DFT results

| crystal | space group | case | functional | result | expt. |
|---|---|---|---|---|---|
| Y2In2AlN5 | R-3m | - | HSE06 hybrid DFT | computed minimum direct band gap 2.614 eV | - |
| hexagonal CrSi2 | - | -1% biaxial strain in the (0001) plane | BLYP | computed minimum direct band gap 0.528 eV | unstrained CrSi2 (P6222): smallest direct gap = 0.67 eV (optical absorption) |
| Mg2CdSn2Te5 | R3m | on the lattice of Mg2CdZn2Te5 | HSE06 hybrid DFT | computed minimum direct band gap 1.029 eV | - |
| SrCaO2 | I41/amd | - | evGW@r2SCAN | computed minimum direct band gap 6.418 eV | - |
| RbMgAsCl6 | P312 | - | r2SCAN meta-GGA | computed minimum direct band gap 3.910 eV | - |
| Sb2S2Se | R3m | - | r2SCAN+rVV10 | computed minimum direct band gap 0.467 eV | Sb2S2Se (alloy, Pnma): band gap = 1.42 eV (film, optical transmission) |
| LaLuNb2O8 | Cm | -2% biaxial strain in the (001) plane | HSE06 hybrid DFT | computed minimum direct band gap 4.649 eV | - |
| LiLa2AuO2Se2 | P-4m2 | - | HSE06 hybrid DFT | computed minimum direct band gap 2.167 eV | - |
| LaAlH6 | Fm-3m | - | GW (G₀W₀@HSE06) | computed minimum direct band gap 5.211 eV | - |
| InGa2Al3As6 | Pmm2 | - | HSE06 hybrid DFT | computed minimum direct band gap 1.655 eV | - |
| LuZn2SbSO5 | P1 | - | DFT (PBEsol) | computed minimum direct band gap 1.273 eV | - |
| K2Na2TiTe4 | C222 | -1% biaxial strain in the (100) plane | HSE06 hybrid DFT | computed minimum direct band gap 2.149 eV; strain energy 0.373 meV/atom; mean in-plane normal stress in the tension-positive convention -0.138 GPa | - |